Simulation summary

chalcopyrite magnesium silicon nitride, (110)-oriented surface, 9.8 Å film by PBE => electron affinity 2.73 eV
trigonal ordered In0.5Ga0.5Sb (P3m1), (11-20)-oriented surface, 6.8 Å film by LDA => electron affinity 4.44 eV
beta-indium monoselenide (P63/mmc), 2D form, 1 layer by rev-vdW-DF2 => electron affinity 4.69 eV; vs experiment: InSe (layered, R3m): electron affinity 4.45 eV (few layers)
rhombohedral Al2NP (R3m), (11-20)-oriented surface, 10.3 Å film by PBE => electron affinity 4.07 eV
sinoite (disilicon dinitride oxide), (010)-oriented surface, 8.2 Å film by HSE06@PBE => electron affinity 2.94 eV
orthorhombic InSc2N3 (Immm), (001)-oriented surface, 9.6 Å film by PBEsol => electron affinity 3.09 eV
SnGeSe2 (Pmc21), sheet, 3 layers by PBE (remark: doubtful) => electron affinity 3.32 eV
LaYSc2O6 (Cm), (010) surface, 3.4 Å film by PBEsol => electron affinity 1.86 eV